First-principles data

SevenNet-l3i5 (machine-learned potential) gives hexagonal VMnFe$_4$ in P-6m2 a ΔH$_f$ of -0.05 eV/atom.
DFT (PBEsol) gives a freestanding sheet of Ge$_2$SSe$_3$ (on the lattice of Sn2SSe3) a mean nearest-neighbour distance of 2.552 angstrom, a thickness excluding van der Waals radii of 2.908 angstrom and a ⟨d$_{NN}$⟩ (Ge site, 6-fold coordination) of 2.591 angstrom.
PET-OMat-S (machine-learned potential) gives orthorhombic ScV$_2$CoH$_6$ in Amm2 a ΔH$_f$ of -0.18 eV/atom.
DFT (PBEsol) gives a freestanding sheet of GaBCO (on the lattice of AlBCO) (remark: doubtful) an electron affinity χ of 4.74 eV.
PET-OMAD-S (machine-learned potential) gives trigonal Hg$_3$SeTe$_2$ in P3m1 (-1.2% uniaxial strain along [0001]) an E$_{strain}$ of 0.652 meV/atom and a stress along the uniaxial loading direction (positive for tension) of -0.546 GPa.
r2SCAN meta-GGA gives triclinic SnB$_2$CrO$_6$ in P-1 a largest on-site spin moment of 2.940 μ_B.
HSE06@PBE gives omeiite (OsAs$_2$) (+1.5% biaxial strain in the (010) plane) a calculated smallest valence-to-conduction band gap at the same k-point of 1.483 eV.
DFT (PBEsol) gives orthorhombic PbSnSSe in Pmm2 an a-axis length of 4.176 angstrom, a cell parameter along the b axis of 5.916 angstrom, a length of lattice vector c of 4.276 angstrom, a mass density of 6.868 g cm⁻³, a mean nearest-neighbour distance of 2.856 angstrom and a shortest Se–neighbor distance in the first coordination shell of 2.961 angstrom.
PET-MAD-S 1.6 (machine-learned potential) gives tetragonal RbGeBr$_2$I in P4/mmm (at 4 GPa) a volume of 31.5 Å3/atom.
DFT (PBE) gives monoclinic Mg$_4$HfSiO$_8$ in C2/m a ΔH$_f$ of -2.83 eV/atom.
DFT (PBEsol) predicts that WMo in Cmmm has a volume of 15.5 Å3/atom.
r2SCAN meta-GGA gives monoclinic RbBSe$_3$ in P2$_1$/c (-0.8% biaxial strain in the (100) plane) a hole effective mass (harmonic mean over directions) of 1.136 m0, an E$_{strain}$ of 0.541 meV/atom and a mean biaxial stress (tension positive) of -0.365 GPa.
DFT (PBE) predicts that a freestanding sheet of C (+3% uniaxial strain along a shortest lattice vector) (remark: doubtful) has a WF of 4.34 eV.
DFT (PBEsol) gives layered LiMoO$_2$ in R-3m an a-axis length of 2.757 angstrom, a length of lattice vector c of 16.02 angstrom, a mass density of 6.375 g cm⁻³ and a mean nearest-neighbour distance of 2.062 angstrom. Measurements on LiMoO2 (R-3m) find a = 2.866, c = 15.474 Å (neutron powder diffraction).
DFT (PBEsol) gives cubic MnGa$_2$O$_4$ in Fd-3m a calculated smallest valence-to-conduction band gap at the same k-point of 0.952 eV.
rSCAN predicts that Ru in Im-3m has a density of states N(E) averaged over approximately E$_F$ ± 0.2 eV of 1.849 states/eV per atom and a ΔE vs. HCP of 650.4 meV/atom.
PET-OMat-S+D3(BJ) (machine-learned potential) predicts that rhombohedral InSbSeTe$_2$ in R3m (+0.75% uniaxial strain along [1-100]) has an E$_{strain}$ of 0.196 meV/atom and a stress along the uniaxial loading direction (positive for tension) of 0.316 GPa.
GW (G₀W₀@PBE) predicts that trigonal Mo$_2$SeTe$_3$ in P3m1 has a calculated band gap of 0.98 eV.
r2SCAN meta-GGA gives tetragonal LaYPt$_4$Ga$_4$ in P4mm (+2% biaxial strain in the (001) plane) a calculated band gap of 0.00 eV.
DFT (PBEsol) predicts that Mg3ZnSn2O8 in R-3m (+0.8% uniaxial strain along [0001]) (remark: doubtful) has a hole effective mass (harmonic mean over directions) of 1.868 m0.
PBE+D3(BJ) gives Mo4S3Se5 in P3m1 (P3m1 order with 30% unlike pairs) a mass density of 6.458 g cm⁻³, a mean nearest-neighbour distance of 2.465 angstrom, an a-axis length of 3.228 angstrom and a length of lattice vector c of 24.93 angstrom.
DFT (PBE) gives trigonal KTlCl$_2$ in P-3m1 a volume of 33.5 Å3/atom.
DFT-LDA gives tetragonal perovskite BaTiO$_3$ (-3% uniaxial strain along [001]) a hole effective mass (harmonic mean over directions) of 1.176 m0.
DFT (PBEsol) predicts that Sc2InGaS6 in Cm (-1% biaxial strain in the (001) plane) has an a-axis length of 12.95 angstrom, a cell parameter along the b axis of 3.708 angstrom, a length of lattice vector c of 9.096 angstrom, a mass density of 3.719 g cm⁻³, a mean nearest-neighbour distance of 2.392 angstrom and a shortest In–neighbor distance in the first coordination shell of 2.424 angstrom.
GFN1-xTB (tight binding) gives 3R-MoSSe (remark: doubtful: it relaxed to a cell whose proportions differ from the given one's by over 8%) a volume of 18.6 Å3/atom.
PBEsol+D3 predicts that hexagonal InGaSe$_2$ in P-6m2 (remark: doubtful: it includes the strain energy of another functional's geometry) has a ΔH$_f$ of -0.51 eV/atom.
LAK gives tetragonal Zr$_2$AsN$_2$ in I4/mmm (at 2 GPa) a density of states N(E) averaged over approximately E$_F$ ± 0.2 eV of 0.168 states/eV per atom.
PBE+D3 gives trigonal Cd$_4$HgS$_5$ in P3m1 (P3m1 order with 10% unlike pairs) a calculated band gap of 0.49 eV.
DFT-LDA gives hcp Pt a volume of 14.9 Å3/atom. Measurements on Pt (Fm-3m) find a volume of 15.09 Å³/atom (diffraction).
SevenNet-l3i5+D3(BJ) (machine-learned potential) gives GaAl2B3N6 in Cm (-0.75% uniaxial strain along [010]) a volume of 8.7 Å3/atom.
DFT-LDA predicts that orthorhombic Nb$_3$Mo$_3$AgAl in Pmm2 (+2.4% uniaxial strain along [010]) has a density of states N(E) averaged over approximately E$_F$ ± 0.2 eV of 1.083 states/eV per atom.
PBEsol+D3(BJ) predicts that orthorhombic RbPbI$_2$Br in Pmmm (at 6 GPa) has a volume of 33.3 Å3/atom.